DFT results

HSE06 run on rhombohedral Ga2Al5P4As3 (R3m, #160), with the lattice vectors of In2Al5P4As3 finished: calculated smallest direct gap = 2.090 eV
LDA run on C6H10Cl4N4Pt (P-1), at 6 GPa finished: calculated smallest direct gap = 2.376 eV
LDA run on monoclinic CsBiF4 (C2, #5) (remark: doubtful) finished: calculated smallest direct gap = 4.452 eV
r²SCAN run on cubic NaPbCoH6 (F-43m, #216) finished: calculated smallest direct gap = 1.715 eV
HSE06+D3 run on triclinic C14H14Cl2ZnN2O (P-1, #2) finished: calculated smallest direct gap = 2.868 eV
HSE06+D3(BJ) run on triclinic C28H24N2O4S4 (P-1, #2), external pressure of 0.5 GPa finished: calculated smallest direct gap = 1.999 eV
r2SCANh run on wurtzite-kesterite Ag2ZnSiS4 finished: calculated smallest direct gap = 3.014 eV; vs observed: optical gap 3.28 eV (at an unstated temperature, by diffuse reflectance spectroscopy)
HSE06 run on tetragonal Pb6CdS7 (I4/mmm, #139), -1% (001) biaxial strain finished: calculated smallest direct gap = 1.196 eV
LDA run on orthorhombic antimony selenoiodide (Pnma, #62), +1.5% (001) biaxial strain finished: calculated smallest direct gap = 1.264 eV
GW (G₀W₀@PBE) run on orthorhombic iron disulfide finished: calculated smallest direct gap = 1.322 eV
HSE12 run on orthorhombic BaSr3O4 (Cmmm, #65) finished: calculated smallest direct gap = 4.622 eV, direction-averaged hole mass m_h (harmonic mean) = 1.171 m0
r2SCAN+D3(BJ) run on C9H8INO2S (P-1) finished: calculated smallest direct gap = 3.102 eV
HSE06@PBE run on tetragonal GeSiO4 (P-421m, #113), under biaxial strain of +1.6% in the (100) plane, other dimensions fixed finished: calculated smallest direct gap = 4.451 eV
B1WC run on Sb4N6O (Pnnm) finished: calculated smallest direct gap = 2.400 eV
HSE06+D3(BJ) run on InGa3S4 (R3m), at 2 GPa finished: calculated smallest direct gap = 2.238 eV
r²SCAN run on orthorhombic Cl3F (Cmc21, #36) finished: calculated smallest direct gap = 3.150 eV
HISS run on orthorhombic C4H10N2O4 (Pccn, #56), -1% (010) biaxial strain finished: calculated smallest direct gap = 7.957 eV
HSE06 run on CuInSi2O6 (R3) finished: calculated smallest direct gap = 2.453 eV
DD-RSH-CAM run on monoclinic C2H6Hg (P21/c, #14) finished: calculated smallest direct gap = 6.978 eV
PBE0 run on cubic SrHfSn2O6 (F-43m, #216) finished: calculated smallest direct gap = 4.828 eV
mBJ run on monoclinic Cd3Se2S (Pm, #6) finished: calculated smallest direct gap = 2.072 eV
vdW-DF run on γ-lithium phosphate, +2% (010) biaxial strain finished: calculated smallest direct gap = 6.111 eV; vs observed: unstrained Li3PO4 (Pnma): optical gap 8.37 eV (single crystal, 78 K, optical absorption edge at K = 100 cm-1)
HSE06@PBE run on tetragonal magnesium metagermanate (P4mm, #99) finished: calculated smallest direct gap = 4.339 eV; vs observed: MgGeO3 (Pbca): optical gap 5.68 eV (polycrystal, 295 K, diffuse reflectance)
AM05 run on orthorhombic HfSnO4 (Pmn21, #31) finished: calculated smallest direct gap = 2.360 eV
rev-vdW-DF2 run on trigonal SrAg2SeTe (P3m1, #156), +1.5% (10-10) biaxial strain (remark: doubtful: the gap is so narrow that the bands may be crossed or inverted) finished: calculated smallest direct gap = 0.112 eV
HSE12 run on triclinic C12H10Cl2HgN2O4 (P-1, #2), external pressure of 2 GPa finished: calculated smallest direct gap = 3.542 eV
HSE06 run on triclinic MgCdGe2P3As (P1, #1) finished: calculated smallest direct gap = 1.941 eV, median energy of optical transitions = 4.692 eV
DSH run on monoclinic C6H2Cl2O4 (P21/c, #14), external pressure of 1.5 GPa finished: calculated smallest direct gap = 2.997 eV
HSE06 run on monoclinic CaCd5Se6 (C2/m, #12) finished: calculated smallest direct gap = 1.304 eV
PBEsol run on orthorhombic bismuth tungstate (Aea2, #41), +1% (100) biaxial strain finished: calculated smallest direct gap = 2.075 eV
evGW0@r2SCAN run on monoclinic Cd2Hg2ZnSe3S2 (Cm, #8), +2% (100) biaxial strain finished: calculated smallest direct gap = 0.842 eV
r2SCAN0 run on monoclinic Sr2LaNbO6 (C2/m, #12) finished: calculated smallest direct gap = 6.041 eV